{"compound": "Sc2GeO5", "space_group": "#63", "method": "DFT-r2SCAN", "ion-clamped dielectric constant": 3.89, "lowest optical phonon frequency ω_opt(Γ) [cm^-1]": 96, "highest phonon frequency at Γ with the non-analytical term correction [cm^-1]": 845}
{"compound": "Ga6Se7", "space_group": "P3m1", "method": "r2SCAN+rVV10", "computed band gap Eg [eV]": 1.0}
{"compound": "MgCs3I5", "space_group": "#140", "method": "r2SCAN+rVV10", "atomic volume [Å^3/atom]": 47}
{"compound": "Cu3O4", "space_group": "#2", "system": "(100) face", "method": "r2SCAN+U+rVV10", "remark": "may be polar", "E_surf [J m-2]": 1.2}
{"compound": "AlInO3", "space_group": "#62", "method": "DFT-r2SCAN", "computed minimum direct band gap [eV]": 3.20}
{"compound": "NiZnP", "space_group": "F-43m", "method": "DFT-r2SCAN", "crystallographic density Dx [g/cm^3]": 6.39, "decomposition energy (negative if stable) [meV per atom]": 88, "cohesive energy of the solid [eV atom⁻¹]": 3.47, "DOS(EF) [per eV per atom]": 0.42}
{"compound": "Ba24Zr3RuO31S", "space_group": "P4mm", "method": "DFT-r2SCAN", "shear modulus [GPa]": 34, "Young modulus [GPa]": 89}
{"compound": "W2Nb5Pd2N6", "space_group": "#160", "method": "r2SCAN+rVV10", "magnetic moment [μ_B/atom]": 0.0}
{"compound": "CdMg2S3", "space_group": "#139", "method": "r2SCAN+U, scaled to measurement", "Eem(Mn²⁺) from r²SCAN+U [eV]": 1.84}
{"compound": "ZnSrSi", "space_group": "#109", "method": "DFT-r2SCAN", "bulk elastic modulus [GPa]": 56}
{"compound": "HfSi2N4", "space_group": "#166", "method": "DFT-r2SCAN", "bulk elastic modulus [GPa]": 99}
{"compound": "Al4Zn7Cu6Se16", "space_group": "#1", "system": "(010) face", "method": "DFT-r2SCAN", "E_surf [J m-2]": 0.5}
{"compound": "AlZn2CuNb2", "space_group": "#63", "method": "DFT-r2SCAN", "bulk elastic modulus [GPa]": 163}
{"compound": "TiNb3Co4Ge4", "space_group": "P-43m", "method": "DFT-r2SCAN", "crystallographic density Dx [g/cm^3]": 7.81, "decomposition energy (negative if stable) [meV per atom]": 42, "cohesive energy of the solid [eV atom⁻¹]": 5.35, "DOS(EF) [per eV per atom]": 0.69}
{"compound": "Al5KO2N4", "space_group": "#119", "method": "r2SCAN+rVV10", "atomic volume [Å^3/atom]": 11}
{"compound": "Zn3Ru", "space_group": "#194", "method": "DFT-r2SCAN", "shear modulus [GPa]": 55, "Young modulus [GPa]": 147}
{"compound": "RbScTeS", "space_group": "R-3m", "method": "DFT-HSE06", "computed minimum direct band gap [eV]": 1.34, "computed E_gap with SO coupling [eV]": 0.50}
{"compound": "Al3MnTa2", "space_group": "#166", "system": "(10-14) face", "method": "DFT-r2SCAN", "E_surf [J m-2]": 2.3}
{"compound": "AlSi12C12NH", "space_group": "#164", "method": "DFT-HSE06", "computed minimum direct band gap [eV]": 2.94}
{"compound": "Al2Se3 (aluminum selenide)", "space_group": "#44", "method": "DFT-r2SCAN", "atomic volume [Å^3/atom]": 25, "experiment": "Al2Se3 (Cc): volume = 24.63 Å³/atom (diffraction)"}
{"compound": "CrNa3O4", "space_group": "#111", "system": "He interstitial (He_i)", "method": "DFT-r2SCAN", "change in total magnetization of the cell upon insertion of one He atom [μB]": 0.00}
{"compound": "Cs7SbTe2", "space_group": "#36", "method": "r2SCAN+rVV10", "crystallographic density Dx [g/cm^3]": 3.95, "decomposition energy (negative if stable) [meV per atom]": 99, "cohesive energy of the solid [eV atom⁻¹]": 2.21}
{"compound": "TaTlO4", "space_group": "#13", "method": "DFT-r2SCAN", "magnetic moment [μ_B/atom]": 0.0}
{"compound": "Ir13Co5Mn2", "space_group": "#156", "method": "DFT-r2SCAN", "ΔHf [eV atom⁻¹]": 0.0}